DFT results

Formula	Space group	Case	observed	Theory	Remark	Result
monoclinic NbAs$_{2}$(110)	C2/m	9.3 Å thin film	-	MS2	-	work function 4.91 eV
rhombohedral GaAlAsSb(11$\bar{2}$0)	R3m	8.3 Å thin film	-	DFT (LDA)	-	mean distance to the nearest neighbour 2.473 Å; distance between the film's outermost nuclei 7.107 Å; shortest distance between two atoms 2.412 Å
NaCl-type CsCl(110)	-	17.5 Å thin film	bulk CsCl (Pm-3m): band gap = 8.3 eV	HSE06+D3(BJ)	-	computed smallest direct gap 5.324 eV
cubic SnPb$_{3}$SeS$_{3}$	Pm$\bar{3}$m	-	-	PET-MAD-S 1.6 (machine-learned potential)	-	volume 27.0 Å³/atom
rhombohedral Sb$_{2}$STe$_{2}$	R3m	sheet, 1L	-	PET-MAD-S 1.6+D3(BJ) (machine-learned potential)	-	cleavage energy 0.40 J/m2
tetragonal Th$_{2}$SiGeO$_{8}$	I$\bar{4}$m2	-	-	DFT-PBEsol	-	volume 13.8 Å³/atom
tetragonal RbMoRuAs$_{2}$(100)	I$\bar{4}$m2	7.8 Å thin film	-	DFT-PBEsol	-	work function 3.84 eV
vacancy-ordered double perovskite Rb2WCl6	Fm-3m	neutral Rb vacancy, 36-atom cell	-	DFT-r2SCAN	-	mean outward shift of the defect site's first shell of neighbours 0.018 Å; largest shift of a host atom 0.035 Å
HgZrS3	R-3c	-	-	PET-MAD-S 1.6 (machine-learned potential)	-	volume 22.7 Å³/atom
ZnN4H8Br2	C2/m	neutral N-on-Br antisite, 30-atom cell	-	DFT-r2SCAN	-	net spin moment of the cell 1.999 μB
monoclinic HfNbS$_{4}$	P2/m	-	-	RPBE	-	density of states within about 0.2 eV of the Fermi level 0.388 states/eV per atom
monoclinic Pb$_{5}$S$_{4}$Se(100)	C2/m	12.3 Å thin film	-	DFT-PBE	-	ionization energy 4.78 eV
Bi	-	(11-20) film, ca. 14 Å thick	-	DFT-PBE	-	work function 4.01 eV
orthorhombic Ca$_{2}$PbO$_{4}$	Pbam	-	band gap = 2.94 eV (orthorhombic, powder)	HSE06@PBE	-	computed band gap 2.54 eV
trigonal HfTe$_{2}$	P$\bar{3}$m1	+1.2% biaxial strain in the (0001) plane	-	vdW-DF2	-	density of states within about 0.4 eV of the Fermi level 0.248 states/eV per atom
monoclinic Ge$_{2}$Bi$_{3}$SbTe$_{8}$	Pm	sheet, N = 2 layers	-	r²SCAN+rVV10	doubtful	ionization energy 4.94 eV
hexagonal WN(10$\bar{1}$0)	P6$_{3}$mc	5.0 Å thin film	-	r²SCAN+rVV10	doubtful: it includes the strain energy of another functional's geometry	surface energy 1.44 J/m2
Pb3STe2	P-3m1	(10-10) surface, 11.7 Å film	-	HSE03	-	computed smallest direct gap 0.815 eV
TiW3	Fm-3m	-	-	EAM (force field)	-	volume 16.3 Å³/atom
orthorhombic Fe$_{2}$Co	Fmmm	-	-	EAM (force field)	-	volume 11.5 Å³/atom
tetragonal Ge$_{5}$HfN$_{8}$	I$\bar{4}$	Ga atom occupying a Ge lattice site (GaGe) (site 2 of 2), 1 of 10 replaced	-	DFT-PBEsol	-	largest spin moment on one atom 0.069 μB
orthorhombic Pd$_{2}$GeSi(100)	Pmn2$_{1}$	7.0 Å thin film	-	DFT-PBEsol	-	surface energy 1.45 J/m2
sudburyite (PdSb)	P6$_{3}$/mmc	Cd atom occupying a Sb lattice site (CdSb), 1 of 16 replaced	-	DFT-PBEsol	-	density of states within about 0.4 eV of the Fermi level 0.457 states/eV per atom
orthorhombic TiRuO$_{4}$	Cmmm	-	-	DFT-PBEsol	-	net magnetic moment 0.17 μB/atom